When ZnGa2GeN4 (alloy, P63mc) is measured, the band gap is 3.02 eV. Calculations on ZnGa2GeN4 (I-4) with DD-RSH-CAM with spin-orbit coupling yield a computed bandgap energy of 3.3 eV.
Calculations on NdZrCrB6 (Pbam) with HSE06 hybrid DFT (remark: 4f levels left out) yield a computed bandgap energy of 0.0 eV.